DFT results

When BaHgS2 (Pmc21) is measured, the volume is 27.86 Å³/atom (296 K, diffraction). r²SCAN+rVV10 gives BaHgS$_2$ (space group Pmc2$_1$) a mean atomic volume of 28.2 Å^3/atom. DFT-r2SCAN gives Ba1 Ca1 O6 Ti2 (space group No. 160) a mean atomic volume of 12.3 Å^3/atom. DFT-r2SCAN gives Pb6Cu2Sn2Se9 (space group C2/m) a mean atomic volume of 27.3 Å^3/atom. DFT-r2SCAN gives B$_3$Ca$_4$O$_{10}$Y (space group Cm) a mean atomic volume of 12.4 Å^3/atom. In the lab, BKNa2O3 (Pmmn) shows a volume of 13.45 Å³/atom (diffraction). DFT-r2SCAN gives BKNa$_2$O$_3$ (space group Pmmn) a mean atomic volume of 13.3 Å^3/atom. r²SCAN+U predicts that BaCoGe$_2$O$_6$ (space group I4/m) has a mean atomic volume of 15.5 Å^3/atom. DFT-PBE predicts that KPb$_3$Rh (space group Pm$\bar{3}$m) has a mean atomic volume of 32.5 Å^3/atom. r²SCAN+rVV10 gives CaClH$_3$O$_4$Si (space group P1) a mean atomic volume of 12.0 Å^3/atom. DFT-r2SCAN predicts that Fe$_2$GdSi$_2$ (space group I4/mmm) has a mean atomic volume of 15.8 Å^3/atom. r²SCAN+rVV10 predicts that AgBr$_5$Cs$_2$Cu (space group P4/mmm) has a mean atomic volume of 33.1 Å^3/atom. DFT-PBE predicts that MgMn$_2$NaTe$_4$ (space group I$\bar{4}$) has a mean atomic volume of 34.1 Å^3/atom. DFT-r2SCAN gives CaH$_6$MgRh (space group F$\bar{4}$3m) a mean atomic volume of 9.1 Å^3/atom. DFT-HSE06 predicts that O$_6$PaRb$_2$W (space group Fm$\bar{3}$m) has a mean atomic volume of 14.7 Å^3/atom. DFT-r2SCAN gives CoGe$_3$Ni$_3$Sb (space group Pm) a mean atomic volume of 14.2 Å^3/atom. DFT-HSE06 gives La2CuFeO6 (space group R-3) a mean atomic volume of 11.7 Å^3/atom. DFT-r2SCAN predicts that BaCuSScTe$_2$ (space group Cmcm) has a mean atomic volume of 26.4 Å^3/atom. r²SCAN+rVV10 predicts that Cl$_6$CuPdTl$_2$ (space group P2$_1$) has a mean atomic volume of 24.8 Å^3/atom. r²SCAN+U gives Ba$_2$Ni$_2$O$_5$ (space group Amm2) a mean atomic volume of 14.7 Å^3/atom. DFT-PBE predicts that NaB5C (space group P4/nmm) has a mean atomic volume of 9.6 Å^3/atom. In experiments on Ir3Ta (Pm-3m), the volume is 14.67 Å³/atom (diffraction). DFT-PBE gives Ir$_3$Ta (space group P6$_3$/mmc) (spin-unpolarized) a mean atomic volume of 15.1 Å^3/atom. r²SCAN+rVV10 predicts that Ba$_2$GdKTe$_4$ (space group Fmm2) has a mean atomic volume of 39.8 Å^3/atom. DFT-r2SCAN predicts that Ba$_5$Cu$_2$Sb$_2$Te$_3$ (space group R$\bar{3}$m) has a mean atomic volume of 36.1 Å^3/atom. DFT-r2SCAN gives AsLaORh (space group P4/nmm) a mean atomic volume of 18.3 Å^3/atom. DFT-r2SCAN predicts that CrH3 (space group R-3c) has a mean atomic volume of 8.0 Å^3/atom.